{"compound": "stishovite (SiO2)", "space_group": "P4_2/mnm, No. 136", "system": "(110) face, 12.0 Å thin film", "method": "PBE", "calculated band gap [eV]": 3.8, "measured": "bulk SiO2 (P42/mnm): optical gap = 8.75 eV (single crystal, 290 K, optical absorption threshold)"}
{"compound": "WS2", "space_group": "P6_3/mmc, No. 194", "system": "freestanding sheet, 4 monolayers", "method": "HSE06@PBE", "calculated band gap [eV]": 1.5, "measured": "WS2 (monolayer, P63/mmc): optical gap = 1.97 eV (monolayer, photoluminescence)"}
{"compound": "BiSbSeTe2", "space_group": "Pm", "system": "sheet, 1 layer", "method": "LDA", "calculated band gap [eV]": 0.9}
{"compound": "Al3PAs2", "space_group": "I-4m2", "system": "(100) surface, 4.0 Å film", "method": "HSE06", "calculated band gap [eV]": 2.7}
{"compound": "InScO3", "space_group": "C2/m", "system": "(100) surface, 11.5 Å film", "method": "AM05", "calculated band gap [eV]": 2.1}
{"compound": "ZrTiO4", "space_group": "I4_1/amd, No. 141", "method": "HSE03", "calculated band gap [eV]": 4.7, "measured": "ZrTiO4 (alloy, Pbcn): band gap = 3.65 eV (diffuse reflectance at room temperature)"}
{"compound": "MgZnO2", "space_group": "Pmn2_1, No. 31", "system": "(100) face, 4.9 Å thin film", "method": "HSE06@PBE", "calculated band gap [eV]": 4.0, "measured": "Mg0.5Zn0.5O (alloy): band gap = 4.5 eV (film)"}
{"compound": "CoSi2", "space_group": "P-3m1", "system": "(11-20) surface, 4.2 Å film", "method": "LDA", "calculated band gap [eV]": 0.0}
{"compound": "Cs2PbSnBr6", "space_group": "Fm-3m", "method": "PBE0@PBE", "calculated band gap [eV]": 2.2}
{"compound": "zinc-blende CdTe", "space_group": "F-43m", "method": "HSE06@PBE", "calculated band gap [eV]": 1.6, "measured": "band gap = 1.56 eV (bulk)"}
{"compound": "Al3AsSb2", "space_group": "Imm2", "system": "(010) surface, 6.3 Å film", "method": "PBE0@PBE", "calculated band gap [eV]": 1.3}
{"compound": "Ga2AlAs3", "space_group": "Pm, No. 6", "method": "HSE06", "calculated band gap [eV]": 1.8}
{"compound": "MgTiN2", "space_group": "Pnma, No. 62", "system": "(001) face, 3.6 Å thin film", "method": "r2SCAN", "calculated band gap [eV]": 2.2}
{"compound": "HfZrTiCN2", "space_group": "Amm2, No. 38", "method": "revTPSS", "calculated band gap [eV]": 0.0}
{"compound": "CaN2", "space_group": "I4/mmm, No. 139", "system": "(100) face, 3.6 Å thin film", "method": "PBEsol", "calculated band gap [eV]": 0.0}
{"compound": "L10 PtZn", "system": "(110) face, 12.2 Å thin film", "method": "PBE", "calculated band gap [eV]": 0.0}
{"compound": "AuGaTe2", "space_group": "R3m, No. 160", "system": "(11-20) face, 4.4 Å thin film", "method": "PBEsol", "calculated band gap [eV]": 1.5}
{"compound": "PtNi2Si6", "space_group": "P-3m1, No. 164", "method": "PBEsol", "calculated band gap [eV]": 0.0}
{"compound": "monoclinic HfO2", "space_group": "P2_1/c, No. 14", "method": "LDA", "calculated band gap [eV]": 3.8, "measured": "band gap = 5.8 eV (monoclinic)"}
{"compound": "HgZnS2", "space_group": "P3m1, No. 156", "system": "(11-20) face, 7.9 Å thin film", "method": "PBE", "calculated band gap [eV]": 1.6}
{"compound": "Al2PAs", "space_group": "P3m1, No. 156", "system": "(11-20) face, 5.9 Å thin film", "method": "HSE06@PBE", "calculated band gap [eV]": 1.8}
{"compound": "Na3PS4", "system": "slab model of the (001) surface, ~14 Å thick, indexed on the ordered crystal's axes, outermost S replaced by Te", "method": "r2SCAN", "calculated band gap [eV]": 2.0}
{"compound": "Al2InGaO6", "space_group": "R3", "method": "PBEsol", "calculated band gap [eV]": 2.8}
{"compound": "α-LiAlO2", "system": "(11-20) face, 7.1 Å thin film", "method": "revPBE", "calculated band gap [eV]": 3.4}
{"compound": "Zr2CAl MAX phase", "space_group": "P6_3/mmc, No. 194", "system": "(10-10) face, 5.7 Å thin film", "method": "r2SCAN", "calculated band gap [eV]": 0.0}
{"compound": "Tl3Br2I", "space_group": "P-6m2", "method": "r2SCAN", "calculated band gap [eV]": 2.1}
{"compound": "InTe", "space_group": "I4/mcm, No. 140", "system": "(101) face, 10.7 Å thin film", "method": "PBEsol", "calculated band gap [eV]": 0.0, "measured": "bulk InTe (I4/mcm): band gap = 0.22 eV (polycrystal, optical absorption)"}
{"compound": "B4N3P", "space_group": "Cm, No. 8", "method": "LAK", "calculated band gap [eV]": 1.5}
{"compound": "ScBAl2N4", "space_group": "P-42m", "method": "HSE06", "calculated band gap [eV]": 3.6}
{"compound": "MgCuAl2", "system": "slab model of the (001) surface, approximately 7 Å thick, with Si on the outermost Al sites", "method": "PBEsol", "calculated band gap [eV]": 0.0}
{"compound": "B1 PbTe", "method": "LDA", "calculated band gap [eV]": 0.6, "measured": "band gap = 0.32 eV (direct)"}
{"compound": "ilmenite-type NiTiO3", "method": "PBEsol", "remark": "not the ground state", "calculated band gap [eV]": 0.8}